{"formula": "Au3Hf", "sg": "Pmmn, no. 59", "xc": "PBEsol", "lattice parameter a [Å]": 4.787, "b lattice parameter [Å]": 6.000, "c-axis lattice parameter [Å]": 4.890}
{"formula": "delafossite CoO2Pd", "sg": "R-3m, no. 166", "xc": "HSEsol", "effective isotropic shear modulus μ [GPa]": 109, "isotropic Young's modulus [GPa]": 287, "isotropic Poisson ratio ν": 0.313, "c11 [GPa]": 386, "c12 [GPa]": 148, "c13 [GPa]": 152}
{"formula": "Li2GeO3", "sg": "Cmc21", "xc": "HSE06", "formation enthalpy [eV atom⁻¹]": -2.04}
{"formula": "Co3V", "sg": "P63/mmc, no. 194", "xc": "PBEsol", "net magnetization [μ_B/atom]": 0.00}
{"formula": "EuPd2Si2", "sg": "I4/mmm, no. 139", "xc": "r2SCAN0", "formation enthalpy [eV atom⁻¹]": -0.85}
{"formula": "Cu3LiS4Ti", "sg": "P-43m, no. 215", "xc": "r2SCAN", "mean atomic volume [Å³/atom]": 18.3}
{"formula": "FeLa4S10Sb2", "sg": "Pbcm, no. 57", "xc": "revPBE", "theoretical VBM–CBM gap [eV]": 0.06, "experiment": "FeLa4S10Sb2 (phase not stated): optical gap = 1.0 eV"}
{"formula": "YAuGe", "sg": "P63mc", "xc": "r2SCAN+rVV10", "P-wave velocity [km s⁻¹]": 4.26, "shear sound velocity [km s⁻¹]": 2.33, "θ_D [K]": 281, "experiment": "Debye temperature = 289 K (calorimetric, T^3 term of the low-temperature specific heat)"}
{"formula": "α-BiO4Ta", "xc": "r2SCAN+D3", "electronic contribution to the dielectric constant": 5.39}
{"formula": "CsCl-type ITl", "sg": "Pm-3m, no. 221", "xc": "PBE+D3", "lattice parameter a [Å]": 4.192, "experiment": "a = 4.21 Å (CsCl type)"}
{"formula": "SrSn2Se4", "sg": "Fdd2", "xc": "r2SCAN0", "remark": "it relaxed far from the starting structure", "lattice parameter a [Å]": 21.264, "b lattice parameter [Å]": 21.124, "c-axis lattice parameter [Å]": 15.565, "experiment": "a = 21.892, b = 21.893, c = 13.547 Å (293 K, diffraction, on the paper's own axes)"}
{"formula": "RbSb", "sg": "P212121", "case": "on the r2SCAN+rVV10 structure", "xc": "G₀W₀@r2SCAN, plus r2SCAN's shift by spin-orbit coupling", "theoretical minimum direct band gap [eV]": 1.41, "experiment": "band gap = 0.88 eV"}